PBEsol0 gives trigonal ScYAl$_2$O$_6$ (space group P$\bar{3}$m1) (-3% biaxial strain in the (0001) plane, other dimensions held) a calculated lowest direct band-gap energy E$_{dir}$ of 6.904 eV.
GW (G₀W₀@PBEsol) predicts that antifluorite Li$_2$Te (at 6 GPa) has a calculated lowest direct band-gap energy E$_{dir}$ of 5.230 eV.
PBE predicts that cubic BaZrO$_3$ (space group Pm$\bar{3}$m) (started as Amm2) has a calculated lowest direct band-gap energy E$_{dir}$ of 3.375 eV. When it is measured, the smallest direct gap is 4.89 eV (cubic perovskite, UV-visible transmittance).
GW (G₀W₀@PBE) gives hexagonal HfSiC$_2$ (space group P6$_3$mc) a calculated lowest direct band-gap energy E$_{dir}$ of 1.460 eV.
PBE0@PBE predicts that dolomite CaMgC$_2$O$_6$ (space group R$\bar{3}$) has a calculated lowest direct band-gap energy E$_{dir}$ of 8.532 eV.
GW (G₀W₀@PBE) predicts that cubic ordered BaZr$_{0.5}$Ti$_{0.5}$O$_3$ (space group Fm$\bar{3}$m) (+1% uniaxial strain along [001]) has a calculated lowest direct band-gap energy E$_{dir}$ of 3.869 eV.
PBE+D3(BJ) predicts that W2Se3Te (space group Imm2) has a calculated lowest direct band-gap energy E$_{dir}$ of 0.978 eV.
PBE gives rhombohedral Ru$_4$Ge$_3$C (space group R3) (+1.5% uniaxial strain along [0001], other dimensions held) (remark: doubtful: the gap is so narrow that the bands may be crossed or inverted) a calculated lowest direct band-gap energy E$_{dir}$ of 0.152 eV.
PBE+D3(BJ) gives rhombohedral ordered W$_{0.5}$Mo$_{0.5}$S$_2$ (space group R3m) (-1.5% uniaxial strain along [1-100]) a calculated lowest direct band-gap energy E$_{dir}$ of 1.630 eV. Experiment gives unstrained W0.5Mo0.5S2 (alloy, 2H, P63/mmc) a smallest direct gap of 1.94 eV (80 K, reflectance spectroscopy).
HSE06@PBE predicts that monoclinic In$_3$Ga$_3$S$_2$Se$_4$ (space group Cm) (-3% uniaxial strain along [100]) has a calculated lowest direct band-gap energy E$_{dir}$ of 1.212 eV.
PBE0@PBE predicts that monoclinic YNbO$_4$ (space group P2$_1$) has a calculated lowest direct band-gap energy E$_{dir}$ of 5.571 eV. In the lab, YNbO4 (C2/c) shows a band gap of 4.1 eV.
GW (G₀W₀@PBE) gives BaCl2 (space group P-3m1) a calculated lowest direct band-gap energy E$_{dir}$ of 7.256 eV.
HSE06 predicts that monoclinic InScAlN$_3$ (space group P2$_1$) (on the lattice of InGaAlN3) has a calculated lowest direct band-gap energy E$_{dir}$ of 4.460 eV.
HSE06@PBE predicts that Ge3Sn2SiN8 (space group Pm) (+3% uniaxial strain along [100]) has a calculated lowest direct band-gap energy E$_{dir}$ of 2.670 eV.
HSE06 predicts that Na2YAuI6 (space group Fm-3m) has a calculated lowest direct band-gap energy E$_{dir}$ of 2.678 eV.
PBEsol gives monoclinic InGaAlSb$_3$ (space group Cm) a calculated lowest direct band-gap energy E$_{dir}$ of 0.269 eV.
PBE predicts that CuInW2O8 (space group P2) (+1% uniaxial strain along [001]) has a calculated lowest direct band-gap energy E$_{dir}$ of 0.599 eV.
revPBE predicts that rhombohedral Li$_2$NbBiO$_6$ (space group R$\bar{3}$) has a calculated lowest direct band-gap energy E$_{dir}$ of 1.352 eV.
HSE06@PBE gives zincblende BP (space group F$\bar{4}$3m) a calculated lowest direct band-gap energy E$_{dir}$ of 4.333 eV. Experimentally, BP (F-43m) has a smallest direct gap of 4.25 eV (film, photo- and electroreflectance).
PBEsol predicts that BaCaZr2O6 (space group P4/mmm) (on the lattice of BaSrZr2O6) has a calculated lowest direct band-gap energy E$_{dir}$ of 3.464 eV.
revPBE+D3(BJ) gives LaLuO3 (space group R-3c) a calculated lowest direct band-gap energy E$_{dir}$ of 4.022 eV. Measurements on LaLuO3 (perovskite, Pnma) find an optical gap of 5.6 eV.
optB88-vdW gives trigonal ordered WS$_{1.5}$Te$_{0.5}$ (space group P3m1) a calculated lowest direct band-gap energy E$_{dir}$ of 1.083 eV.
PBEsol predicts that a two-dimensional crystal of ordered In$_{0.5}$Ga$_{0.5}$Te has a calculated lowest direct band-gap energy E$_{dir}$ of 1.400 eV.
PBEsol gives rhombohedral Zn$_2$HfSiO$_6$ (space group R3) a calculated lowest direct band-gap energy E$_{dir}$ of 3.627 eV.
PBE predicts that SnSiO4 (space group P2) (+1.5% uniaxial strain along [010]) has a calculated lowest direct band-gap energy E$_{dir}$ of 2.798 eV.
PBE+D3(BJ) predicts that trigonal TiSn$_3$S$_3$Se$_5$ (space group P3m1) (+1% biaxial strain in the (0001) plane, other dimensions held) has a calculated lowest direct band-gap energy E$_{dir}$ of 0.410 eV.
HSE06@PBE gives monoclinic YTaO$_4$ (space group P2$_1$) (+1.6% biaxial strain in the (001) plane) a calculated lowest direct band-gap energy E$_{dir}$ of 5.106 eV. Experiment gives unstrained YTaO4 (C2/c) a band gap of 5.0 eV (transmittance).
rVV10 gives Sc2Ge2Te5 (space group P-3m1) a calculated lowest direct band-gap energy E$_{dir}$ of 0.850 eV.
PBE predicts that orthorhombic ordered In$_{0.5}$Al$_{0.5}$As$_{0.5}$Sb$_{0.5}$ (space group Pmm2) (-1.2% biaxial strain in the (001) plane) (remark: doubtful: the gap is so narrow that the bands may be crossed or inverted) has a calculated lowest direct band-gap energy E$_{dir}$ of 0.084 eV.
PBEsol gives orthorhombic MgPb$_2$Se$_2$Te (space group Imm2) (-1.5% biaxial strain in the (010) plane) a calculated lowest direct band-gap energy E$_{dir}$ of 0.852 eV.
r2SCAN predicts that trigonal ordered Ge$_{0.75}$Si$_{0.25}$ (space group P$\bar{3}$m1) has a calculated lowest direct band-gap energy E$_{dir}$ of 0.320 eV.
r2SCAN predicts that Ga2Al2P3As (space group Cm) has a calculated lowest direct band-gap energy E$_{dir}$ of 1.658 eV.